We ran HSE on a neutral missing Mo atom (v_Mo) (3-fold site) in Mo2Zr2C3 in No. 160 (vs. pure elements, 28 atoms/cell) (remark: doubtful: it includes the strain energy of another functional's geometry) and found that its defect formation energy is 2.64 eV.
We ran r2SCAN+rVV10 on a Pb substitutional on In (Pb_In) (next to 1 As and 3 P) in GaIn2P2As in No. 8 (substitution level 1/12) (remark: doubtful) and found that its net spin moment of the cell is 0.223 μB and its largest spin moment on one atom is 0.029 μB.
When a neutral missing Zr atom (v_Zr) in ZrHf2Al4C6 in No. 166 (52-atom supercell) is calculated with r²SCAN, the density of states within about 0.4 eV of the Fermi level is 0.251 states/eV per atom.
We ran r²SCAN on neutral H in an interstitial position (H_i) in CoTa4P in No. 124 (24-atom supercell) and found that its largest shift of a host atom is 0.075 Å.
When an In substitutional on Tl (In_Tl) (site 2 of 2) in SnTl2SrCl6 in No. 146 (substitution level 1/8) is calculated with M08-HX, the theoretical widest gap near the Fermi level is 5.507 eV and the theoretical gap between filled and empty levels is 5.507 eV.
We ran PBEsol+D3(BJ) on In8Zn8PO19 in No. 160 and found that its largest spin moment on one atom is 0.500 μB.
When a neutral Br vacancy in Rb4PbBr6 in R-3c (44-atom cell, from the pure elements) is calculated with HSE (remark: doubtful: it includes the strain energy of another functional's geometry), the defect formation energy is 3.22 eV.
We ran vdW-DF on a neutral Pd vacancy (site 4 of 7) in Pd13Ni2 in P-1 (30-atom cell, Ni-rich) (remark: doubtful: it includes the strain energy of another functional's geometry) and found that its defect formation energy is 0.74 eV.
When BiSbSe3 in No. 31 is calculated with HSE06+D3(BJ), the theoretical widest gap near the Fermi level is 1.248 eV and the theoretical gap between filled and empty levels is 1.248 eV.
We ran optPBE-vdW on a Ca substitutional on K (Ca_K) in AuK2Br4 in No. 123 (substitution level 1/8) (remark: doubtful: it includes the strain energy of another functional's geometry) and found that its substitution energy is -1.52 eV.
We ran GGA-PBEsol on AlWO4 (0 1 0) in No. 14 (t_film = 9.0 Å) and found that its work function is 4.67 eV.
We ran LDA on a neutral missing Al atom (v_Al) (5-fold site) in Al11Sr3 in No. 71 (42-atom supercell, Al-rich conditions) (remark: doubtful: it includes the strain energy of another functional's geometry) and found that its defect formation energy is 1.04 eV.
When a neutral La-on-Cd antisite in CsLaCdTe3 in Cmcm (36-atom cell) is calculated with r2SCAN+rVV10, the net spin moment of the cell is 1 μB and the largest spin moment on one atom is 0.243 μB.
When a free-standing 2D crystal of Sn2NbS6 in No. 12 (2-layer slab) is calculated with HISS (remark: doubtful), the work function is 5.89 eV.
When CdPb2Te3 (11-20) in No. 164 (t_film = 11.1 Å) is calculated with r2SCAN+rVV10, the surface energy is 0.46 J/m².
When LiFeSn2O6 in R3 is calculated with SCAN (remark: doubtful: it includes the strain energy of another functional's geometry), the energy of formation is -1.87 eV per atom.
When SnSeTe (1 1 0) in No. 12 (t_film = 7.6 Å) is calculated with r²SCAN, the theoretical band gap is 0.00 eV.
When TaVO4 (0 1 0) in No. 14 (t_film = 7.0 Å) is calculated with LDA, the surface energy is 1.63 J/m².
We ran SOGGA on Co4P4TeSe3 in Pc and found that its mean electron mass is 1.61 electron masses.
When V5MoFe2 in I4/mmm is calculated with optB88-vdW, the density of states within about 0.4 eV of the Fermi level is 0.856 states/eV per atom.
When a Fe substitutional on Ti (Fe_Ti) in TiO2-II (substitution level 1/8) is calculated with GW (G0W0@r2SCAN), the theoretical widest gap near the Fermi level is 1.344 eV and the theoretical gap between filled and empty levels is 1.344 eV. Experimentally, TiO2 (Pbcn) has a band gap of 3.18 eV (powder, nanostructure, valence-loss EELS and UV-VIS diffuse reflectance).
When V2BaF6 in No. 162 is calculated with SevenNet-l3i5 (machine-learned potential) (remark: not the ground state), the volume is 17.3 Å³ per atom.
We ran GGA-PBEsol on AuMgBa (10-10) in No. 189 (t_film = 7.0 Å) and found that its work function is 2.39 eV.
When a neutral Cu vacancy (3-fold site) in Ca2LaCu4Si4 in Immm (33-atom cell) is calculated with LDA, the density of states within about 0.4 eV of the Fermi level is 0.456 states/eV per atom.